GGA-PBEsol run on orthorhombic Mn-Fe-Al compound Mn₃FeAl₆ (Amm2) finished: bulk elastic modulus = 152 GPa
PET-MAD-S 1.6 (machine-learned potential) run on hexagonal Ti-Pt-Pd-Ga compound Ti₂PtPdGa₂ (P-6m2), at 8 GPa finished: volume per atom = 14.4 Å^3/atom
r2SCAN+rVV10 run on C54 titanium disilicide, under biaxial strain of +1.6% in the (100) plane, other dimensions fixed finished: density of states within about 0.2 eV of the Fermi energy = 0.357 states/eV per atom, E_strain = 8.212 meV atom⁻¹, mean biaxial stress (tension positive) = 5.992 GPa
GGA-PBEsol run on V5Mo (P-3m1), +2.4% biaxial strain in the (0001) plane finished: lowest ω_opt(Γ) (< 0 if imaginary) = 162.1 1/cm
HSE03 run on tetragonal Sr-La-Ag compound SrLa₂Ag (P4mm) finished: density of states within about 0.2 eV of the Fermi energy = 1.096 states/eV per atom
rVV10 run on tetragonal Pt-Pd-In compound PtPd₂In₃ (P4/mmm) finished: volume per atom = 18.7 Å^3/atom
GGA-PBEsol run on monoclinic PbSe₃Te₂Zn₄ (Cm) finished: formation energy from the elements = -0.45 eV/atom
GGA-PBEsol run on LaAlPb (I41md) finished: lowest ω_opt(Γ) (< 0 if imaginary) = -83.30 1/cm
PET-MAD-S 1.6 (machine-learned potential) run on tetragonal Al-W compound AlW₄ (I4/m) finished: volume per atom = 15.7 Å^3/atom
HSE run on trigonal ZnHgS₂ (zinc mercury sulfide) (P3m1), in the unit cell of ZnHgSe₂ finished: average nearest-neighbor distance ⟨dNN⟩ = 2.527 Å, ⟨d⟩ from the S site to its 4 NNs = 2.576 Å
HSE12s run on tetragonal CaRh₂TlSi (calcium rhodium thallium silicide) (I4mm), at 5 GPa finished: calculated band gap Eg = 0.00 eV
r2SCAN+D3(BJ) run on monoclinic GaI₂InSe₂ (Cm), (010) in-plane biaxial strain of +1.5% finished: lattice parameter a = 15.57 Å, b-axis lattice constant = 4.015 Å, c-axis lattice parameter = 7.427 Å, density = 4.798 g cm⁻³, average nearest-neighbor distance ⟨dNN⟩ = 2.546 Å, shortest In–X distance (X in the first shell) = 2.621 Å
GGA-PBEsol run on cubic Cs₂HgTe (cesium mercury telluride) (Fm-3m) finished: formation energy from the elements = -0.75 eV/atom
r²SCAN run on monoclinic Sc-Hf-Zr-Ir compound Sc₃HfZr₂Ir₆ (C2/m) finished: density = 13.31 g cm⁻³, average nearest-neighbor distance ⟨dNN⟩ = 2.810 Å, lattice parameter a = 8.852 Å, b-axis lattice constant = 6.994 Å, c-axis lattice parameter = 7.003 Å, interaxial angle β in the conventional cell = 108.4 °
HSE run on K2AuAs (Cmcm) finished: calculated band gap Eg = 1.52 eV
GGA-PBEsol run on tetragonal BaAgSi₃ (barium silver silicide) (I4mm) finished: bulk elastic modulus = 78 GPa
r²SCAN run on orthorhombic Mo-Cu compound MoCu (Pmma) (remark: without LO-TO splitting) finished: ω_max(Γ) = 256 1/cm
r²SCAN run on hexagonal La-Cd compound LaCd₂ (P6/mmm) finished: phonon-limited basal-plane resistivity at room temperature = 66.23 μΩ cm, phonon-limited electrical resistivity ρc at room temperature = 40.62 μΩ cm, electron-phonon coupling parameter = 0.884, electron MFP at room temperature = 2.767 nm
r2SCAN+rVV10 run on orthorhombic iron monoaluminide (Imma), (001) in-plane biaxial strain of +2% finished: volume per atom = 13.0 Å^3/atom; vs observed: unstrained FeAl (Pm-3m): volume 12.32 Å³/atom (diffraction)
PET-MAD-S 1.6 (machine-learned potential) run on monoclinic HgSe₂TeZn₂ (Cm), shear strain of +0.75% between the [100] and [010] directions (remark: without LO-TO splitting) finished: ω_max(Γ) = 211 1/cm
HSE run on wurtzite BeS (P63mc), +2% biaxial strain in the (0001) plane, other dimensions held finished: calculated min. direct gap = 5.987 eV
DFT-LDA run on tetragonal Mg-Fe-Pt compound MgFePt₂ (P4/mmm), (001) in-plane biaxial strain of -0.5% finished: magnetic moment per atom = 0.84 μB per atom
optB88-vdW run on rhombohedral MgSe₃TeZn₃ (R3m) finished: calculated band gap Eg = 0.64 eV
r²SCAN run on trigonal Cd₅HgS₆ (cadmium mercury sulfide) (P31m) finished: volume per atom = 25.5 Å^3/atom